{"compound": "orthorhombic In5Sb3Te3", "space_group": "#25", "method": "r2SCAN", "ρ [g cm⁻³]": 5.437, "mean nearest-neighbour distance [Å]": 2.802, "unit-cell edge length a [Å]": 4.557, "b lattice parameter [Å]": 13.65, "unit cell dimension c [Å]": 6.490, "mean first-shell distance ⟨R⟩ for the Te site [Å]": 2.837}
{"compound": "rhombohedral Ba2CaTa2O8", "space_group": "#166", "method": "HSE06", "CBM effective mass [m₀]": 0.44}
{"compound": "rhombohedral PbCd4SeTe4", "space_group": "#160", "method": "r2SCAN", "remark": "without LO-TO splitting", "maximum zone-center phonon frequency (no LO-TO splitting) [cm^-1]": 171}
{"compound": "rhombohedral Er2In2S", "space_group": "#166", "method": "PBEsol", "ρ [g cm⁻³]": 7.735, "mean nearest-neighbour distance [Å]": 2.730, "unit-cell edge length a [Å]": 3.675, "unit cell dimension c [Å]": 32.82, "average distance from the Er site to its 3 nearest neighbors [Å]": 2.680}
{"compound": "trigonal Se", "space_group": "P3121", "system": "+4.5% biaxial strain in the (0001) plane", "method": "PET-OMat-S+D3(BJ) (machine-learned potential)", "average lattice thermal conductivity at 300 K [W/(m·K)]": 1.575, "300 K lattice thermal conductivity (LTC) transverse to the c axis [W/(m·K)]": 0.690, "c-axis phonon thermal conductivity κph at T = 300 K [W/(m·K)]": 3.347, "κl,avg (300 K, no isotope scattering) [W/(m·K)]": 1.608, "expt.": "unstrained Se (P3121): thermal conductivity 2 W/(m K) (298 K); unstrained Se (gray (trigonal), P3121): thermal conductivity 4.52 W/(m K) (along c, 298 K); unstrained Se (gray, P3121): thermal conductivity 1.31 W/(m K) (in the basal plane, 300 K)"}
{"compound": "rhombohedral Al6BP7", "space_group": "#160", "method": "LC-ωPBE", "remark": "doubtful: the result may have an error that comes from the set-up or the analysis", "calculated energy band gap [eV]": 10.82}
{"compound": "rhombohedral CdIn2SnO6", "space_group": "#146", "method": "LDA", "harmonic average of the effective mass of holes over crystal directions [m₀]": 1.884}
{"compound": "tetragonal CaPdRhP2", "space_group": "#119", "method": "PET-OMat-S (machine-learned potential)", "Voigt–Reuss–Hill shear modulus [GPa]": 40.02, "Young's modulus (Voigt–Reuss–Hill average) [GPa]": 108.3, "elastic modulus C11 [GPa]": 174.7, "elastic modulus C12 [GPa]": 83.51, "elastic modulus C13 [GPa]": 98.47, "elastic modulus C33 [GPa]": 207.1}
{"compound": "3R-WSe2", "space_group": "#160", "method": "LDA", "atomic volume [Å^3/atom]": 19.5, "expt.": "WSe2 (P63/mmc): volume 20.15 Å³/atom (diffraction)"}
{"compound": "rhombohedral ordered MnGeS0.5Te1.5", "space_group": "#160", "method": "r2SCAN", "remark": "not the ground state; doubtful: the gap is so narrow that the bands may be crossed or inverted", "calculated energy band gap [eV]": 0.04}
{"compound": "orthorhombic ordered BaHf0.5Ti0.5RhP2", "space_group": "#21", "method": "r2SCAN+SOC", "enthalpy of formation [eV atom⁻¹]": -1.22}
{"compound": "antiperovskite Sr3SnO", "space_group": "#221", "method": "PBEsol", "largest normal-mode wavenumber at the simulation cell's Brillouin-zone center [cm^-1]": 326.1}